Crystal  Space group  System  Functional  Volume per atom [Å^3/atom]  observed
Eu2Sc2CAs2  P-6m2  -  SevenNet-l3i5 (machine-learned potential)  23.8  -
S2 Se1 Te1 Zn4  P3m1, No. 156  -  PBE  23.3  -
trigonal Te  -  -  PW91  34.6  volume = 33.94 Å³/atom (diffraction)
Ge1 Se8 Si1 Sn2  P-1, No. 2  at 1 gigapascals  PBEsol  23.9  -
Cd2 Ru1 Sc1  Fm-3m, No. 225  -  revPBE  19.1  -
Hf2 K1 O6 Sc1  Amm2, No. 38  -  PBEsol  13.5  -
As6 Sb1 Sn5  Cm, No. 8  -  LDA  24.0  -
Ba1 O6 Sr1 Ti1 Zr1  F-43m, No. 216  (001)-plane biaxial strain: -1.6%  rigid-ion Morse (force field)  13.2  -
S5 Sn2 Te3 Ti2  Pm, No. 6  (001)-plane biaxial strain: -1.2%  PBE+D3(BJ)  23.4  -
Ge2 Sc2 Te5  P-3m1, No. 164  (0001)-plane biaxial strain: +1%  rev-vdW-DF2  28.9  -
As1 B8 N6 P1  Pmm2, No. 25  at 3 gigapascals  GFN1-xTB (tight binding)  9.5  -
PbCd5S2Se4  Cm  +1.5% uniaxial strain along [010]  PBEsol  28.6  -
TlNiHfF7  Cmcm  -  PBE+U  14.9  -
Cu1 O1  P4₂/mnm, No. 136  -  PBEsol  11.7  Cu1 O1 (C2/c): volume = 10.13 Å³/atom (diffraction)
Hf1 Mg4 S8 Ti1  P222₁, No. 17  -  PBEsol  20.5  -
C2 Nb1 Si1  P3m1, No. 156  -  PBEsol  12.1  -
O5 V1 W1  Pmm2, No. 25  -  PET-OMat-S (machine-learned potential)  13.3  -
rock-salt PbTe  -  -  PET-OMat-S (machine-learned potential)  35.5  volume = 29.18 Å³/atom (diffraction)
Fe  I4/mmm, No. 139  -  r2SCAN  11.4  Fe (Im-3m): volume = 11.77 Å³/atom (300 K, diffraction)
Bi1 Li1 O6 Sn2  R3, No. 146  -  PBEsol  12.6  -
CuAu-ordered Al₀.₅Ga₀.₅N  -  -  r²SCAN+D3(BJ)  10.8  -
Ca1 Co2 La2  C2/c, No. 15  -  PBE  26.6  -
Hg1 Te1  F-43m, No. 216  -  Stillinger-Weber (force field)  33.7  volume = 34.01 Å³/atom (diffraction)
Sb3 Y5  P6₃/mcm, No. 193  -  PET-OMAD-S (machine-learned potential)  26.5  -
Ho2 K1 Rb1 S4  C2/m, No. 12  -  PET-OMat-S (machine-learned potential)  26.7  -
Ag2 Sc1  I4/mmm, No. 139  -  SevenNet-l3i5 (machine-learned potential)  19.1  -
ordered PtIn₁.₅Ga₀.₅  P-4m2, No. 115  at 3 gigapascals  PBEsol  20.1  -
ordered Al₀.₅Ga₁.₅O₃  Cm, No. 8  -1% axial strain in the [001] direction  GFN1-xTB (tight binding)  11.0  -
La1 Sb2  Cmce, No. 64  -  PBEsol  29.5  -
InSe  P63/mmc  started as wurtzite  PBE+D3  31.0  -
C3 Ge5  P-43m, No. 215  -  GFN1-xTB (tight binding)  15.3  -
rock-salt InAs  Fm-3m, No. 225  -  r2SCAN  23.0  InAs (F-43m): volume = 27.79 Å³/atom (diffraction)